First-principles data

compound & space group & case & method & remark & result & experiment \\
\hline
VCrP2Se8 & C2 & sheet, 2 layers & r²SCAN+rVV10 & - & IP 5.34 eV & - \\
RuPdZnPb (110) surface & P4mm & 6.8-Å-thick slab & PBEsol & - & E$_{vac}$ − E$_{F}$ 4.45 eV & - \\
Si$_{2}$N$_{2}$O & - & (110)-oriented slab, thickness t ≈ 9 Å & HSE06@PBE & - & E$_{vac}$ − E$_{CBM}$ 2.53 eV & - \\
beta-SnF2 & P212121 & (001) surface, 12.3 Å film & HSEsol & - & calculated energy gap 4.39 eV & - \\
V$_{3}$MoO$_{8}$ & Immm & - & PET-OMat-S (machine-learned potential) & doubtful: it relaxed to a cell whose proportions differ from the given one's by over 8% & isotropic shear modulus μ (Hill approximation) 109.0 GPa; VRH Young's modulus 280.0 GPa; Poisson's ratio (Hill) 0.284; polycrystalline P-wave velocity 8.606 km s⁻¹; polycrystalline transverse sound velocity 4.726 km s⁻¹; θ$_{D}$ from elastic constants 712.2 K & - \\
B3 AlAs & - & neutral V$_\text{Al}$ center, 54-atom cell, As-rich growth conditions & PBE & doubtful & defect formation enthalpy ΔH$_{f}$ 2.86 eV & - \\
ordered ZnS$_{0.5}$Se$_{0.5}$ (11$\bar{2}$0) surface & R3m & 5.8-Å-thick slab & LDA & - & IP 5.86 eV & - \\
In2Al3GaN6 & Cm & - & PBEsol & doubtful: it includes the strain energy of another functional's geometry & E$_{form}$ -0.75 eV per atom & - \\
TeSe & P2 & - & PBE+D3(BJ) & - & volume 28.1 A^3/atom & - \\
monoclinic AlGaO$_{3}$ & C2/m & - & r²SCANh & - & calculated energy gap 5.06 eV & AlGaO3 (alloy, R-3c): band gap = 6.45 eV (film, XPS energy-loss onset) \\
Pd3Zn & P63/mmc & (0001) surface, 6.8 Å film & PW91 & - & E$_{vac}$ − E$_{F}$ 5.00 eV & - \\
ordered Ga$_{0.75}$Al$_{0.25}$P$_{0.5}$As$_{0.5}$ (010) surface & Cm & 5.9-Å-thick slab & r2SCAN & doubtful: it includes the strain energy of another functional's geometry & γ$_{surf}$ 0.88 J/m2 & - \\
SiO2 & P1 & neutral H interstitial, 24-atom cell & LDA & - & calculated ε(lowest unoccupied) − ε(highest occupied) 3.173 eV & - \\
YSc$_{2}$InN$_{4}$ & C2/m & - & PET-MAD-S 1.6+D3(BJ) (machine-learned potential) & - & isotropic shear modulus μ (Hill approximation) 123.5 GPa; VRH Young's modulus 301.1 GPa & - \\
InAlO$_{3}$ (11$\bar{2}$0) surface & R3m & 6.5-Å-thick slab & HSE06@PBE & - & calculated energy gap 3.30 eV & - \\
CdTeMoO$_{6}$ & P$\bar{4}$2$_{1}$m & - & rev-vdW-DF2 & - & volume 14.1 A^3/atom & volume = 14.05 Å³/atom (diffraction) \\
beta-Si$_{3}$N$_{4}$ & P6$_{3}$/m & Bi$_\text{Si}$ center, 1 out of 12 & HSE03 & doubtful & total magnetization of the cell 0.000 Bohr magnetons; largest local magnetic moment (spin contribution) 0.000 Bohr magnetons & - \\
CoCu & P$\bar{6}$m2 & - & PBEsol & - & a 2.453 Å; cell length c 4.169 Å; D$_{calc}$ 9.361 g/cm^3; average nearest-neighbor distance ⟨d$_{NN}$⟩ 2.453 Å; closest atom–atom distance 2.453 Å & - \\
Zr2SnPtS8 & C2/m & sheet, 1 layer & PBE+D3(BJ) & - & average electron effective mass 0.42 m0 & - \\
Zn$_{2}$CdMn$_{3}$Te$_{6}$ & P312 & - & LDA & not the ground state; doubtful: it includes the strain energy of another functional's geometry & ΔH$_{mix}$ relative to CdMnTe$_{2}$ (P312) and ZnMnTe$_{2}$ (P312) 5.996 meV per atom & - \\
ScLa$_{2}$AlO$_{6}$ & R$\bar{3}$ & - & HSEsol & - & calculated energy gap 6.16 eV & - \\
VCrF$_{6}$ & R$\bar{3}$ & - & rSCAN & - & largest local magnetic moment (spin contribution) 2.437 Bohr magnetons & - \\
Al$_{2}$CS (11$\bar{2}$0) surface & R3m & 5.2-Å-thick slab & PBE & - & average nearest-neighbor distance ⟨d$_{NN}$⟩ 2.008 Å; film thickness (nucleus to nucleus) 3.828 Å; closest atom–atom distance 1.861 Å & - \\
CaPb$_{3}$ & Pm$\bar{3}$m & - & PBE & - & volume 30.5 A^3/atom & volume = 29.25 Å³/atom (diffraction) \\
ordered Si$_{0.25}$Ge$_{0.75}$C & P$\bar{4}$3m & - & GFN1-xTB (tight binding) & - & volume 12.1 A^3/atom & - \\
Fe2PdNi & P4/mmm & Co substituting for Ni, 25% Co & r2SCAN & - & mean density of states in a window of roughly ±0.4 eV centred on E$_{F}$ 0.662 states/eV per atom; spin polarisation in the vicinity of the Fermi level -60.10 %; total magnetization of the cell 28.2 Bohr magnetons; largest local magnetic moment (spin contribution) 2.992 Bohr magnetons & - \\
Ga2PSb & - & (11-20) film, about 8 Å thick ({110} on the underlying cubic axes) & LDA & - & a 7.014 Å; unit cell dimension b 7.044 Å; average nearest-neighbor distance ⟨d$_{NN}$⟩ 2.398 Å; distance between the outermost atomic planes 7.149 Å & - \\
Ti$_{5}$NbN$_{6}$ & P$\bar{3}$m1 & Hf$_\text{Nb}$ center, 1 out of 4 & r2SCAN & - & mean density of states in a window of roughly ±0.4 eV centred on E$_{F}$ 0.412 states/eV per atom & - \\
Mg$_{3}$Cd$_{3}$S$_{4}$Se$_{2}$ & Cm & - & PBEsol & - & a 12.63 Å; unit cell dimension b 3.810 Å; cell length c 10.78 Å & - \\
SnGe & P3m1 & Si substituting for Ge (next to 4 Ge), 1 in 12 & PBEsol & - & mean density of states in a window of roughly ±0.4 eV centred on E$_{F}$ 0.154 states/eV per atom & - \\
ScNbC$_{2}$ & R$\bar{3}$m & neutral V$_\text{C}$ center, 28-atom supercell under -0.5% (0001) biaxial strain ({111} of the parent cubic lattice), pure-element chemical potentials & r2SCAN & - & defect formation enthalpy ΔH$_{f}$ 0.61 eV & - \\
molybdomenite (PbSeO$_{3}$) & - & (001) surface, 19.2-Å-thick slab & LDA & doubtful: the cells may differ in a second way, such as a distortion that only some of them made, so their differences needn't come from the stated change & calculated minimum direct band gap 2.980 eV & bulk PbSeO3 (P21/m): band gap = 3.17 eV \\